DFT results

hafnium molybdenum nitride (HfMoN<sub>2</sub>) in P-6m2, #187, constrained to the HfZrN<sub>2</sub> lattice / DFT (LDA) / mean distance to the nearest neighbour: 2.235 Å / mean distance from the Mo site to its 6 nearest neighbours: 2.222 Å
Si<sub>6</sub>C<sub>5</sub>Ge in Cm, #8, under biaxial strain of -4.5% in the (010) plane, other dimensions fixed / DFT-PBEsol / density of states within about 0.4 eV of the Fermi level: 0.086 states/eV per atom / mean in-plane stress, positive in tension: -25.01 GPa
ThNi<sub>5</sub> intermetallic in P6/mmm, #191 / DFT-PBEsol / formation energy: -0.41 eV/atom; vs measured: formation enthalpy -209 kJ/mol (give or take 0.02, by direct synthesis calorimetry)
vanadium manganese thallium oxide (V<sub>3</sub>Mn<sub>3</sub>Tl<sub>4</sub>O<sub>12</sub>) in F222, #22 / PBE+U / volume: 14.0 Å³/atom